Simulation summary

HgZn$_{3}$Te$_{4}$ (Pmn2$_{1}$), (010) facet / DFT-r2SCAN / ionization potential (IP) 5.32 eV
Li$_{2}$Cr$_{2}$O$_{7}$ (C2/c) / DFT-r2SCAN / shear modulus μ 21 GPa / tensile modulus 52 GPa
NiBe$_{2}$ (I4/mmm) / DFT-r2SCAN / shear modulus μ 126 GPa / tensile modulus 302 GPa
In$_{4}$GeSe$_{8}$ (R3m) / HSEsol / net magnetization 0.00 μB/atom
SrCl$_{2}$·6H$_{2}$O (P321), (01$\bar{1}$1) facet, same facet, different termination / r2SCAN+rVV10 / surface energy 0.33 J/m²
Cu$_{2}$CoO$_{4}$ (C2/m) / r2SCAN+U / average volume per atom 10.1 Å^3/atom
Ba$_{2}$ZnO$_{3}$ (C2/c) / r2SCAN0 / calculated band gap 5.58 eV
Ni$_{4}$Si (I4/m) / DFT-r2SCAN / bulk elastic modulus 237 GPa
Mg$_{2}$SnGeN$_{4}$ (Pc) / DFT-r2SCAN / mass density 4.80 g/cm³ / formation energy with respect to competing phases 6 meV per atom / E$_{coh}$ per atom 4.33 eV per atom
Ti$_{4}$SiN$_{2}$ (Cmcm) / DFT-r2SCAN / width of the hyperbolic energy window 0.00 eV / metric chroma (C*) 8 / CIE 1976 lightness (L*) 77 / a* (redness/greenness) 1 / CIELAB b* 8 / lowest principal plasma energy 2.07 eV
Nd2Ni2Rh (Cmce) / DFT-r2SCAN (remark: 4f moments left out) / net magnetization 0.00 μB/atom
ScCo$_{2}$B$_{2}$ (I4/mmm) / r2SCAN, quasi-harmonic to first order / mean linear thermal expansion coefficient at 300 K from r2SCAN 10.3 ppm/°C / average linear thermal expansion coefficient from 300 to 1000 K calculated with r2SCAN 11.5 ppm/°C / average Grüneisen parameter at 300 K (r2SCAN) 1.64 / constant-volume thermal pressure coefficient at 300 K from the r2SCAN functional 5.27 MPa/K
antiperovskite Fe$_{3}$RhN / DFT-r2SCAN / calculated band gap 0.00 eV
Y$_{3}$AlO$_{6}$ (Cmc2$_{1}$) / AMSET without the carriers' screening of phonons (r2SCAN's bands fitted to HSE06's, with spin-orbit coupling) / polar optical phonon (POP) fraction of intrinsic electron scattering at 900 K 99 % / ratio of the maximum n-type power factor along the best axis to the worst-axis power factor at the same carrier concentration (AMSET, 900 K) 5.6 / n-type PF_max at 900 K (AMSET, best axis) 2.5 μW/(cm K²) / AMSET n-type conductivity at 900 K for n = 10¹⁹ cm⁻³ 3 S/cm / AMSET carrier mobility at an n-type doping level of 10¹⁹ cm⁻³ and T = 900 K 2 cm²/(V s)
Tm$_{2}$O$_{2}$(CN$_{2}$) (P$\bar{3}$m1) / the Bethe-Salpeter equation (on r2SCAN's bands) / BSE binding energy of the lowest singlet exciton 0.803 eV / lowest bright exciton oscillator strength for optimally polarised light 0.82 per nm³ / total oscillator strength per unit volume of the lowest-energy bright exciton 0.27 per nm³ / E(first non-dark singlet) − E(S$_{1}$) 574 meV / energy of the first bright exciton relative to the lowest singlet exciton 574 meV
orthorhombic perovskite SmScO$_{3}$ / DFT-HSE06 (remark: 4f levels left out) / calculated band gap 6.26 eV [expt.: SmScO3 (Pnma): band gap = 5.55 eV (film, ellipsometry)]
carlfriesite (CaTe$_{3}$O$_{8}$), temperature: 300 / DFT-HSE06 / c-axis lattice thermal conductivity at 300 K from the Boltzmann transport equation with HSE06 5.54 W/m-K
V$_{8}$InC$_{4}$ (C2/m) / DFT-r2SCAN / E$_{form}$ -0.51 eV per atom
MgNi$_{3}$Si$_{2}$ (P6$_{3}$/mmc) / DFT-r2SCAN / shear modulus μ 73 GPa / tensile modulus 186 GPa
La$_{2}$ZnFeO$_{6}$ (C2/m) / Meep, on r2SCAN with the gap of HSE06 / wire grid polarizer contrast ratio at 193 nm 15.6 dB / wire-grid polarizer transmittance at 193 nm 43 %
Sc2SeS (P4/mmm) / DFT-r2SCAN / shear modulus μ 52 GPa / tensile modulus 132 GPa
WC-type VN / r2SCAN, at 300 K with vibrations / equilibrium volume at 300 K (r2SCAN + phonons) 8.56 Å^3/atom [expt.: VN (Fm-3m): volume = 8.77 Å³/atom (diffraction)]
YPd4 (P4/m) / DFT-r2SCAN / bulk elastic modulus 144 GPa
Na$_{2}$Se$_{2}$O$_{7}$ (P$\bar{1}$) / G₀W₀@r2SCAN (with r2SCAN's spin-orbit coupling added) / calculated direct bandgap E$_{g}$,dir (G0W0 with SOC) 6.95 eV / calculated G0W0+SOC direct–fundamental gap difference 0.10 eV